Pb2Mn3O8 [C2/m] by r2SCAN+U+rVV10 → calculated smallest direct band-gap energy Eg,dir 1.42 eV
ScSbSe3 [R3m] by HSE → calculated smallest direct band-gap energy Eg,dir 1.24 eV
Rb2AsP2 [Fmmm] by HSE → calculated smallest direct band-gap energy Eg,dir 1.20 eV, calculated E_gap with SO coupling 1.16 eV
Ba2CaSnTe4 [P2/m] by HSE → calculated smallest direct band-gap energy Eg,dir 2.35 eV, calculated E_gap with SO coupling 2.01 eV, calculated density 5.16 g/cm^3, decomposition energy ΔEd (compound minus competing phases) 45 meV per atom
NaLa(O2)2 [Pc] by HSE → calculated smallest direct band-gap energy Eg,dir 5.30 eV
LiNbSeS [Pnma] by HSE → calculated smallest direct band-gap energy Eg,dir 1.52 eV, calculated E_gap with SO coupling 1.06 eV
La3Mg2Be4P3N12 [C2] by HSE → calculated smallest direct band-gap energy Eg,dir 3.72 eV, calculated E_gap with SO coupling 3.69 eV, calculated density 4.75 g/cm^3, decomposition energy ΔEd (compound minus competing phases) 44 meV per atom
TeS [P3121] by HSE → calculated smallest direct band-gap energy Eg,dir 1.46 eV
ilmenite-type sodium bismuthate by HSE → calculated smallest direct band-gap energy Eg,dir 2.74 eV, calculated E_gap with SO coupling 2.67 eV [observed: band gap 2.6 eV]
MgSc6C2O6 [Fm-3m] by r2SCANh → calculated smallest direct band-gap energy Eg,dir 0.57 eV, calculated density 3.92 g/cm^3, decomposition energy ΔEd (compound minus competing phases) 38 meV per atom
Ag2CdSiTeSe3 [Cm] by HSE → calculated smallest direct band-gap energy Eg,dir 1.26 eV
Na2CuSbSe4 [I-4] by HSE → calculated smallest direct band-gap energy Eg,dir 1.53 eV, calculated E_gap with SO coupling 1.50 eV, calculated density 4.00 g/cm^3, decomposition energy ΔEd (compound minus competing phases) 18 meV per atom
magnesium cyanamide [R-3m] by r2SCAN0 → calculated smallest direct band-gap energy Eg,dir 6.94 eV, calculated density 2.49 g/cm^3, decomposition energy ΔEd (compound minus competing phases) -314 meV per atom
CuAlSi2P4 [I-4] by HSE → calculated smallest direct band-gap energy Eg,dir 1.62 eV
AgCuSiSe3 [Cc] by HSE → calculated smallest direct band-gap energy Eg,dir 1.35 eV, calculated E_gap with SO coupling 1.32 eV
ReTcTe4 [P-1] by HSE → calculated smallest direct band-gap energy Eg,dir 0.72 eV, calculated E_gap with SO coupling 0.44 eV
Th2N2Te [I4/mmm] by HSE → calculated smallest direct band-gap energy Eg,dir 2.40 eV, calculated E_gap with SO coupling 1.96 eV, calculated density 9.38 g/cm^3, decomposition energy ΔEd (compound minus competing phases) -367 meV per atom [observed: density 9.44 g/cm³ (U2N2Sb type, X-ray density, X-ray diffraction)]
Al8C3N4 [Cm] by HSE → calculated smallest direct band-gap energy Eg,dir 3.03 eV
In5SbAs2P2 [C2] by HSE → calculated smallest direct band-gap energy Eg,dir 0.71 eV, calculated E_gap with SO coupling 0.61 eV
ScInSe3 [R3c] by r²SCAN → calculated smallest direct band-gap energy Eg,dir 1.50 eV
Ti(SO4)(OH)2 [P21/c] by HSE → calculated smallest direct band-gap energy Eg,dir 5.19 eV
Ba2BiAlO6 [Fm-3m] by HSE → calculated smallest direct band-gap energy Eg,dir 1.19 eV
Cs2PbSe2 [P21/c] by r2SCAN+rVV10 → calculated smallest direct band-gap energy Eg,dir 1.92 eV
Li2SrAl2O2N2 [P42/m] by HSE → calculated smallest direct band-gap energy Eg,dir 5.01 eV
NiGe(OH)6 [P21] by r2SCAN+U → calculated smallest direct band-gap energy Eg,dir 4.54 eV, calculated E_gap with SO coupling 4.51 eV
BiMoO4Cl [C2/m] by HSE → calculated smallest direct band-gap energy Eg,dir 3.45 eV, calculated E_gap with SO coupling 2.29 eV
La2GaAlO6 [R-3] by HSE → calculated smallest direct band-gap energy Eg,dir 5.96 eV, calculated E_gap with SO coupling 5.89 eV, calculated density 6.92 g/cm^3, decomposition energy ΔEd (compound minus competing phases) 12 meV per atom
Na2SrTeI2 [P4/nmm] by HSE → calculated smallest direct band-gap energy Eg,dir 2.81 eV
ilmenite cadmium metastannate by HSE → calculated smallest direct band-gap energy Eg,dir 2.87 eV, calculated E_gap with SO coupling 2.79 eV [observed: band gap 3.07 eV (ilmenite)]
MnTaTe [F-43m] by HSE → calculated smallest direct band-gap energy Eg,dir 1.48 eV, calculated E_gap with SO coupling 1.02 eV
Al3PSe3 [Pmm2] by HSE → calculated smallest direct band-gap energy Eg,dir 2.04 eV
TeO2 [Pbcn] by HSE → calculated smallest direct band-gap energy Eg,dir 3.75 eV [observed: TeO2 (alpha-TeO2 (paratellurite), P41212): smallest direct gap 3.79 eV (powder, diffuse reflectance spectroscopy)]